Calculated properties

CoRuO$_4$(131) surface (space group Cmmm)
functional: DFT (r2SCAN)
surface energy per unit area: 1.46 J m⁻²

ZnInAlS$_4$ (space group P2$_1$/m)
functional: r²SCAN+rVV10
theoretical density: 3.74 g/cc
E$_{compound}$ − E$_{competing}$ phases: 20 meV/atom
atomization energy per atom: 3.91 eV/atom

MnZr$_{24}$W$_7$N$_{48}$ (space group Cm)
functional: DFT (r2SCAN)
bulk modulus B: 187 GPa

CeMn₂Ge₄O₁₂ (space group P4/nbm), H interstitial
functional: r²SCAN+U
remark: may include the filling of a band
binding energy of a single interstitial H atom: 0.35 eV

Ag$_8$PdGa$_7$O$_{16}$(20$\bar{1}$) surface (space group C2/m)
functional: DFT (r2SCAN)
surface energy per unit area: 1.28 J m⁻²

ordered Sn$_{0.5}$Ge$_{0.5}$O$_2$ (space group Cmmm)
functional: hybrid DFT (HSE06)
calculated electronic band gap: 3.01 eV

CsTeF$_5$ (caesium pentafluorotellurate(IV)) (space group Pbcm), (112) face
functional: r²SCAN+rVV10
surface energy per unit area: 0.21 J m⁻²

Nb$_3$SeI$_3$Cl$_4$ (space group P3m1)
functional: rev-vdW-DF2
E$_f$: -1.07 eV/atom

CaSc$_{17}$B$_{36}$ (space group R$\bar{3}$m)
functional: DFT (r2SCAN)
shear modulus: 198 GPa
Young's modulus E: 442 GPa

Ir2ZnSi (space group Fm-3m)
functional: DFT (r2SCAN)
shear modulus: 71 GPa
Young's modulus E: 195 GPa

Zn$_4$O(AsO$_4$)$_2$ (space group P2$_1$/c)
functional: a hybrid's calculation of manganese's light (HSE06 ΔSCF on r²SCAN+U's structure, scaled to measurement)
emission energy E$_{em}$ of Mn²⁺: 1.659 eV

Mn$_2$Co$_3$Al(010) surface (space group Cmmm)
functional: RPBE
adsorption energy of atomic hydrogen at the GGA-RPBE level: -0.67 eV
adsorption energy of atomic sulfur at the GGA-RPBE level: -2.362 eV
RPBE adsorption energy difference E$_{ads}$(H) − E$_{ads}$(S): 1.69 eV

La$_6$WO$_{12}$ (space group R$\bar{3}$)
functional: r²SCAN+rVV10
shear modulus: 55.1 GPa
Young's modulus E: 146 GPa

Ti$_5$Al$_2$ (space group C2/m)
functional: DFT (r2SCAN)
bulk modulus B: 111 GPa

Y3Rh (space group Pnma), no spin
functional: DFT (r2SCAN)
bulk modulus B: 56 GPa

MgZnS2 (space group P-4m2), interstitial K
functional: the study of a defect (r²SCAN, against HSE06's band edges)
mid-gap defect formation energy in the most favourable chemical-potential limit: 2.94 eV
interstitial formation energy at mid-gap (elemental reference): 1.70 eV